DFT results

Compound  Space group  Case  experiment  Functional  Remark  ω_max(Γ) [cm⁻¹]
MnCu4In  F-43m, #216  uniaxial [110] strain of +2%  -  PET-OMat-S (machine-learned potential)  without LO-TO splitting  315
Hf4CN3  Pmmm, #47  -  -  r²SCAN  without LO-TO splitting  618
Ti3Au  P4/mmm  +2% biaxial strain in the (001) plane, other dimensions held  -  r²SCAN  without LO-TO splitting  257
Y2SbSe  R-3m  on the lattice of Sc2SbSe  -  PET-OMat-S (machine-learned potential)  without LO-TO splitting  242
ordered Ga0.5Al0.5N  P4/mmm, #123  uniaxial [100] strain of +1.5%  -  r²SCAN  without LO-TO splitting  685
PtAlPb  F-43m, #216  -  -  r²SCAN  without LO-TO splitting  188
MgZn4Se5  R3m  -  -  PET-OMAD-S+D3(BJ) (machine-learned potential)  without LO-TO splitting  337
RbTcF6  Fm-3m, #225  (110) biaxial strain, ε∥ = +3%, ε⊥ = 0  -  r²SCAN  without LO-TO splitting  661
Mg8SeTe7  P3m1  -  -  PET-OMat-S (machine-learned potential)  without LO-TO splitting  290
Ta3Ru  Pm-3n, #223  -  -  r²SCAN  without LO-TO splitting  265
Mg3Zn3S2Te4  P3m1, #156  -  -  MACE-MPA-0 (machine-learned potential)  without LO-TO splitting  348
Sc2C  P-3m1  +1% biaxial strain in the (0001) plane, other dimensions held  -  r²SCAN  without LO-TO splitting  458
CmCo2  Fd-3m, #227  CmPt2 parent lattice  -  PBEsol  without LO-TO splitting  138
Ti3TaNb2W3Al3  Imm2, #44  +2% biaxial strain parallel to (001)  -  r²SCAN  without LO-TO splitting  338
ordered BaS0.2Se0.8  Immm, #71  uniaxial [010] strain of +2.4%  -  PBEsol  without LO-TO splitting  195
CaAu2In  P4/mmm, #123  -  -  GAM  without LO-TO splitting  187
ordered BeZn0.5Hg0.5S2  P-42m, #111  +0.5% biaxial strain parallel to (001)  -  HSE06  without LO-TO splitting  542
BaSrCdAs2  Cmc21  -  -  HSEsol  without LO-TO splitting  180
LaPt2Ag3  P6/mmm, #191  -  -  SevenNet-l3i5 (machine-learned potential)  without LO-TO splitting  217
Sr2CaPd3Si6  C2/m, #12  -  -  HSE06  without LO-TO splitting  342
alpha′-CoFe  -  -1.2% biaxial strain parallel to (110)  -  r²SCAN  without LO-TO splitting  296
tellurium (Te)  P3121, #152  uniaxial [0001] strain of +0.5%  unstrained Te (crystalline tellurium, P3121): highest zone-centre phonon = 142 cm⁻¹ (Raman scattering)  PBEsol+D3  doubtful: it relaxed to a cell whose proportions differ from the given one's by over 8%; without LO-TO splitting  127
ordered Al0.5In0.5P0.25As0.25Sb0.5  Cm, #8  uniaxial [100] strain of -0.5%  -  PBEsol  without LO-TO splitting  350
CuInS2  R3m  -  CuInS2 (I-42d): highest zone-centre phonon = 328 cm⁻¹ (infrared spectroscopy)  r²SCAN  without LO-TO splitting  342
zinc(II) sulfide (ZnS)  P3m1, #156  +0.8% biaxial strain parallel to (0001)  unstrained ZnS (F-43m): highest zone-centre phonon = 277 cm⁻¹ (Raman scattering at room temperature)  PBEsol  without LO-TO splitting  335
V5Mo2  I4/mmm  -  -  HSE06  without LO-TO splitting  318
Mo2CuRh  I4/mmm, #139  -  -  MACE-MPA-0 (machine-learned potential)  without LO-TO splitting  210
Fr2CuAgO4  Amm2  +3% uniaxial strain along [100]  -  PBEsol  without LO-TO splitting  604
BaBeSiO4  Cm, #8  -  -  PBEsol  without LO-TO splitting  953
ordered Ga0.8Al0.2As0.2P0.8  R3m, #160  -  -  PBEsol  without LO-TO splitting  445
MgPt5  Cmmm, #65  uniaxial [100] strain of -0.75%  -  PET-OMAD-S (machine-learned potential)  without LO-TO splitting  295
ordered InP0.2As0.8  I-4m2, #119  -  -  SevenNet-l3i5+D3(BJ) (machine-learned potential)  without LO-TO splitting  319